r2SCAN run on Hf6C3N2O (P-1, no. 2), neutral N-on-C antisite defect (site 1 of 2), 36-atom cell, from the pure elements finished: formation enthalpy = -1.12 eV
HSE06 run on Ga3AlP4 (I2_12_12_1, no. 24), In substituting for Al, 1 in 4 (remark: doubtful: it includes the strain energy of another functional's geometry) finished: ΔE_sub = 0.97 eV
LDA run on Au2Ag7Ga2 (C2/m, no. 12) (remark: doubtful: it includes the strain energy of another functional's geometry) finished: formation energy per atom = -0.03 eV atom⁻¹
r²SCAN+SOC run on LaRu2In2B (P4/mmm, no. 123), P substituting for B, 1 in 4 finished: DOS near E_F (about ±0.4 eV) = 0.446 states/eV per atom
r²SCAN+rVV10+SOC run on La3ZnIn2 (P4/mmm), (101) surface, 10.8 Å film finished: E_vac − E_F = 3.20 eV
PET-OMat-S (machine-learned potential) run on HfZrTi3N5 (R3m), neutral H interstitial, 40-atom cell, from the pure elements finished: formation enthalpy = 1.58 eV
MACE-MPA-0 (machine-learned potential) run on Pd3In (P63/mmc) finished: formation energy per atom = -0.45 eV atom⁻¹; vs expt.: Pd3In (I4/mmm): formation enthalpy -212.6 kJ/mol (powder, 320 K, liquid-tin solution calorimetry)
HSE06 run on Sr4SbAsBr2 (P2_1/m, no. 11) finished: calculated energy gap = 1.59 eV
HSE06+D3(BJ) run on Sn2Se3 (P-3m1, no. 164), two-dimensional structure, 2 layers finished: calculated energy gap = 0.00 eV
MACE-MPA-0 (machine-learned potential) run on Cd3SSeTe (P6_3mc, no. 186), P substituting for S, 1 in 6 finished: ΔE_sub = 1.15 eV
PBEsol run on Zr4PtAg (P4/mmm, no. 123) finished: DOS near E_F (about ±0.2 eV) = 0.540 states/eV per atom, G_VRH = 52.53 GPa, E_Hill = 138.9 GPa, elastic tensor component C11 = 203.8 GPa, elastic tensor component C12 = 89.67 GPa, elastic tensor component C13 = 109.5 GPa
PBEsol run on Na2LiRhH6 (Fm-3m, no. 225) finished: atomic volume = 9.3 Å³ per atom